Compound, Space group, Case, experiment, Theory, Result
MgAu2Ga, No. 194, +1.5% (11-20) biaxial strain, "unstrained MgAu2Ga (P63/mmc): a = 4.402, c = 8.54 Å (297 K, diffraction)", r²SCAN, a 4.412 Å; lattice constant c 8.830 Å; crystal density 11.05 g/cm^3; average nearest-neighbor distance 2.701 Å; shortest center-to-vertex distance in the Ga coordination polyhedron 2.639 Å; longest Ga–neighbour distance in the first coordination sphere 2.685 Å
Al3PAs2, I-4m2, -, -, evGW0@r2SCAN, "calculated direct gap Eg,dir 2.674 eV"
Zn2InSn2, No. 139, -, -, r²SCAN, density of states N(E) averaged over approximately EF ± 0.2 eV 0.347 states/eV per atom
AuRhO2, No. 166, sheared by +1.8% between the [1-100] and [0001] axes, -, SCAN0, median of the energy distribution of optical transitions 6.053 eV
orthorhombic Cu3Ge, -, -, -, GGA-PBEsol, cell volume per atom 12.3 Å3/atom
PbHfS3, No. 161, -, -, sX-LDA, calculated band-gap energy 1.43 eV
PtNi2In, No. 119, -, -, AM05, density of states N(E) averaged over approximately EF ± 0.2 eV 1.324 states/eV per atom; mean Fermi speed 2.223 10⁵ m/s
ScInSe2O8, P-3m1, -, -, r²SCAN, electron effective mass 0.64 mₑ